First-principles data

According to PET-OMat-S (machine-learned potential), tetragonal Li₂HgBr₄ in I4̄ has a cell volume per atom of 30.9 Å³ per atom.

According to r²SCAN, monoclinic TiCoPt₂Al₂ in Pm has a cell volume per atom of 14.0 Å³ per atom.

According to r²SCAN, tetragonal Rh₈Al in I4/mmm has a cell volume per atom of 13.7 Å³ per atom.

According to PET-MAD-S 1.6 (machine-learned potential), tetragonal Pt₂Pd₃Cu in P4/mmm has a cell volume per atom of 14.5 Å³ per atom.

According to EAM (force field), tetragonal CoCu₃Al₅ in I4̄m2 has a cell volume per atom of 16.4 Å³ per atom.

According to PET-OMat-S (machine-learned potential), rhombohedral Zr₂WCr₃ in R3̄m has a cell volume per atom of 16.0 Å³ per atom.

At the MACE-MPA-0 (machine-learned potential) level, tetragonal CrCo₈ in I4/mmm shows a cell volume per atom of 10.8 Å³ per atom.

According to HSE06+D3, monoclinic ScInS₃ in P2₁/m has a cell volume per atom of 24.7 Å³ per atom.

At the PET-OMat-S (machine-learned potential) level, CuInGa3 in P21/m shows a cell volume per atom of 18.8 Å³ per atom.

At the r²SCAN level, tetragonal RhAu₂Zn₃ in P4/mmm shows a cell volume per atom of 14.9 Å³ per atom.

At the PET-OMat-S (machine-learned potential) level, UNi2In in Fm-3m shows a cell volume per atom of 16.9 Å³ per atom.

According to MACE-MPA-0 (machine-learned potential), tetragonal CeC₂ in I4/mmm has a cell volume per atom of 14.9 Å³ per atom. Experiment gives it a volume of 16.21 Å³/atom (diffraction).

At the r2SCAN+D3(BJ)-ATM level, orthorhombic SrNbO₃ shows a cell volume per atom of 13.0 Å³ per atom. In the lab, SrNbO3 (Pnma) shows a volume of 13.07 Å³/atom (diffraction).

According to mBEEF, orthorhombic LiMg₂InSe₄ in Ama2 has a cell volume per atom of 26.2 Å³ per atom.

At the GGA-PBEsol level, tetragonal Ta₇NbAu₄ in I4mm shows a cell volume per atom of 17.3 Å³ per atom.

According to r²SCAN, trigonal RbMgCrBr₆ in P312 has a cell volume per atom of 33.7 Å³ per atom.

At the GGA-PBEsol level, MgPt2Ga2 in Pmmn shows a cell volume per atom of 16.6 Å³ per atom.

At the LDA level, InAlSe3 in R3m shows a cell volume per atom of 24.6 Å³ per atom.

According to r²SCAN, orthorhombic V₅Al in Cmmm has a cell volume per atom of 13.6 Å³ per atom.

At the GGA-PBEsol level, monoclinic CsInBr₂ in C2/c shows a cell volume per atom of 40.7 Å³ per atom.

At the GGA-PBEsol level, SrMnF6 in R-3m shows a cell volume per atom of 12.3 Å³ per atom.

At the r²SCAN level, tetragonal CaIrSn₃ in I4mm shows a cell volume per atom of 25.1 Å³ per atom.

At the MACE-MPA-0 (machine-learned potential) level, trigonal Al₄AsSb₃ in P3m1 shows a cell volume per atom of 28.2 Å³ per atom.

According to r²SCAN, Ag3O4 in P21/c has a cell volume per atom of 13.1 Å³ per atom. Experiment gives Ag3O4 (P21/c) a volume of 12.84 Å³/atom (diffraction).